Computed values

layered hexagonal AlN (space group P6_3/mmc), (10-10) face, 14.3 Å slab
functional: PBEsol
computed band gap: 1.88 eV
observed: bulk AlN (2H, P63mc): band gap = 6.2 eV (direct)

tetragonal ordered PbS0.5Se0.5 (space group P4mm), (1 1 0) face, 15.3 Å slab
functional: HSE06@PBE
computed band gap: 1.18 eV
observed: bulk PbS0.5Se0.5 (alloy, Fm-3m): band gap = 0.33 eV (300 K)

monoclinic ordered In0.4Ga0.2Al0.4P (space group Cm), (0 1 0) face, 6.0 Å slab
functional: PBEsol
computed band gap: 0.58 eV

SnSi5 (space group P21/m)
functional: HSE06
computed band gap: 0.79 eV

GeS2 (space group P42/nmc), sheet, 1 layer
functional: HSE06@PBE
computed band gap: 2.56 eV
observed: bulk GeS2 (phase not stated): band gap = 3.4 eV

ordered GaTe0.125Se0.375S0.5, two-dimensional (2D) nanosheet
functional: PBEsol
computed band gap: 2.05 eV

Ca3Ag3As2P (space group P-62m)
functional: PBEsol
computed band gap: 0.00 eV

CuPt-ordered In0.5Ga0.5Sb, (11-20) face, 8.9 Å slab
functional: PBE
computed band gap: 0.65 eV
observed: bulk In0.5Ga0.5Sb (alloy, F-43m): band gap = 0.43 eV

2H-WTe2
functional: LDA
computed band gap: 0.78 eV
observed: WTe2 (1T'): band gap = 0.06 eV (monolayer, film, epitaxial, approximate, spin-orbit gap, STS and ARPES)

orthorhombic SnSi2Ge3 (space group Imm2), (0 1 0) face, d_slab = 6.1 Å, hydrogen termination
functional: PBE0@PBE
computed band gap: 2.33 eV

K2PtC2 (space group P-3m1), (11-20) surface, 10.4 Å film
functional: r2SCAN
computed band gap: 0.77 eV

Sn2SSe (space group P21/m)
functional: LDA
computed band gap: 0.60 eV